VWB4 (P-6m2) was studied in PET-OMat-S (machine-learned potential), where its lowest q = 0 optical phonon frequency ν_opt (minus sign if imaginary) equals 105.8 cm^-1.

Within PBE, GeSc2TiO6 (R3) (remark: doubtful) is found to have an electron effective mass of 2.51 m0.

Na2TaNbO6 (R3) (+0.75% shear, axes [1-100] and [0001]) was studied in PBEsol, where its mean nearest-neighbor separation equals 1.998 Å, its min. Ta–1NN distance equals 1.913 Å and its distance from Ta to its farthest first-shell neighbor equals 2.095 Å.

Within PBEsol, RuCo3Si4 (R3) (+3.6% shear strain between [1-100] and [0001]) is found to have a magnetic moment of 0.10 μ_B/atom.

Within PBE, Ba3Cu2As4 (C2/m) is found to have an average volume per atom of 28.2 Å3/atom.

WMoTe4 (P-6m2) (external pressure of 6 GPa) was studied in LDA, where its electron effective mass equals 0.36 m0.

Within PBE, Sb4Bi3Br3 (C2/m) (external pressure of 1 GPa) is found to have an average volume per atom of 32.7 Å3/atom.

NiSi2 (Fm-3m) (at 1.5 GPa) was studied in GFN1-xTB (tight binding), where its average volume per atom equals 14.7 Å3/atom. In the lab, NiSi2 (Fm-3m) at ambient pressure shows a volume of 13.17 Å³/atom (diffraction).

Al3P3N8 (R-3m) was studied in PBE, where its D_calc equals 3.998 g/cc, its mean nearest-neighbor separation equals 1.760 Å, its a-axis length equals 5.468 Å, its c-axis length equals 13.76 Å and its average P-site bond length (first coordination sphere) equals 1.782 Å.

PbZnSe2 (R3m) was studied in PBEsol, where its heat of formation equals -0.42 eV/atom.

Within RPBE, BaTiO2S (P4/mmm) is found to have a calculated minimum direct energy gap of 0.917 eV.

Within r2SCAN, γ-nickel is found to have a magnetic moment of 0.72 μ_B/atom. Experimentally, Ni (Fm-3m) has a saturation moment per atom of 0.62 μB (0 K).

Mg3Sb2 (P-3m1) was studied in r²SCAN+D3(BJ), where its VRH shear modulus G equals 21.55 GPa, its Hill Young's modulus EH equals 56.33 GPa, its elastic stiffness constant C11 equals 85.45 GPa, its elastic stiffness constant C12 equals 41.92 GPa and its elastic stiffness constant C13 equals 23.10 GPa. When it is measured, the shear modulus is 15.7 GPa (resonant ultrasound spectroscopy) and the Young's modulus is 41 GPa (approximate value).

Within GFN1-xTB (tight binding), SnSi3C4 (P-43m) (+1% uniaxial strain along [111]) is found to have an E_strained − E_unstrained of 1.282 meV per atom and a σ (uniaxial, tension positive) of 3.512 GPa.

Within GW (G0W0@PBE), Sc2CS (P3m1) ((0001)-plane biaxial strain: -2.25%) is found to have a calculated band gap Eg of 1.88 eV.

LaScB2O6 (R-3) (uniaxial strain ε = -1.5% along [11-20]) was studied in SCAN, where its average volume per atom equals 11.7 Å3/atom.

TaMoS3Se (P3m1) ((0001) in-plane biaxial strain of +3%, no out-of-plane cell relaxation) was studied in PBE+D3(BJ), where its mean nearest-neighbor separation equals 2.479 Å, its min. Ta–1NN distance equals 2.481 Å and its distance from Ta to its farthest first-shell neighbor equals 2.484 Å.

Within PBE, MgMnTe2 (P-4m2) (uniaxial strain ε = +1.2% along [001]) is found to have a magnetic moment of 0.00 μ_B/atom.

Within PBE+D3(BJ), W4SSe7 (Cm) (+1.5% uniaxial strain along [100]) is found to have a distance from Se to its farthest first-shell neighbor of 2.546 Å and a mean lateral strain ε_lat of -0.119 %.

Ga2PAs (P3m1) was studied in PBEsol, where its bulk modulus equals 77 GPa.

Within PET-OMat-S (machine-learned potential), ZrRuN2 (R-3m) is found to have an average volume per atom of 10.7 Å3/atom.

ZrSn3S8 (P-3m1) was studied in rVV10, where its electron effective mass equals 0.54 m0.

Na2GeO3 (Cmc21) (+2.25% biaxial strain in the (001) plane, other dimensions held) was studied in r²SCAN+D3(BJ), where its hole effective mass (harmonic mean over directions) equals 3.444 m0.

Within PBE, InLiO (C2/m) is found to have a D_calc of 4.504 g/cc, a mean nearest-neighbor separation of 2.032 Å, an a-axis length of 6.419 Å, a b-axis lattice constant of 7.230 Å, a c-axis length of 8.758 Å and a β (conventional cell) of 91.41 degrees.